Computed values

Crystal  Symmetry  System  Functional  Remark  Volume [Å^3/atom]  measured
Fe3Ge  Pm-3m  -  HSE06  doubtful  13  Fe3Ge (P63/mmc): volume = 12.21 Å³/atom (diffraction)
LN-type zinc metastannate  -  -  rigid-ion Morse (force field)  -  11  -
Cu3Te2  P4mm  -  MS1  -  19  -
CuAlSn  F-43m  -  PET-OMat-S (machine-learned potential)  -  19  -
VCuNi  P-6m2  -  optB86b-vdW  -  12  -
LiCoNiGe  F-43m  -  HISS  -  11  -
RbKAu2C4  P-4m2  -  TPSS  -  28  -
BaCdS2  R-3m  -  PBEsol  -  38  BaCdS2 (Pnma): volume = 26.38 Å³/atom (diffraction)
CdGaSbTe  R3m  +2.25% (0001) biaxial strain  PBEsol  -  32  -
YZnGa  P63mc  at a pressure of 8 GPa  MS2  -  18  -
TaO  R-3m  at 16 GPa  vdW-DF3-opt1  -  10  TaO (Fm-3m) at ambient pressure: volume = 10.81 Å³/atom (diffraction)
CoPt4Ni  P4/mmm  under uniaxial strain of +1.5% in the [100] direction  EAM (force field)  -  14  -
Co2IrAl3  P4/mmm  -  MACE-MPA-0 (machine-learned potential)  -  12  -
Sr2PI  P-3m1  -  vdW-DF-cx  -  34  -
Mg8SeSTe6  Pm  under uniaxial strain of +1% in the [010] direction  HSE06  -  31  -
NaLiS  P4/nmm  -  r2SCAN  -  17  -
CrFe4Co  F-43m  -  PBEsol  doubtful  11  -
B4PAs2Sb  Pmm2  -0.5% (100) biaxial strain  SCAN+rVV10  -  14  -
Br2ICl  C2/m  -3% (001) biaxial strain  r2SCAN+D3(BJ)  -  32  -
Mg3La2  C2/m  -  HSE06  doubtful: the cells may differ in a second way, such as a distortion that only some of them made, so their differences needn't come from the stated change  29  -
cadmium cyanamide  R-3m  +1% (0001) biaxial strain  r2SCAN+D3(BJ)-ATM  -  13  unstrained CdCN2 (R-3m): volume = 13.10 Å³/atom (diffraction)
TaMoGe2Si2  Amm2  -  r2SCAN+SOC  -  15  -
cobalt monoboride  Pnma  +1.5% (010) biaxial strain  HSE06  -  8  unstrained CoB (Pnma): volume = 7.86 Å³/atom (diffraction)
Cd3TiRh4  P4/mmm  -  AM05  -  15  -